Simulation summary

* GeSb2S2Te2 (R3m): HSE calculated E_gap 0.15 eV
* pyrite-type platinum dioxide: HSE calculated E_gap 1.34 eV; vs experiment: PtO2 (P-3m1): band gap 1.8 eV (nanostructure, quoted from Jin et al.)
* NiSn (P63/mmc): HSEsol calculated E_gap 0.00 eV
* AuAgIn3Sn (Pmm2): HISS calculated E_gap 0.00 eV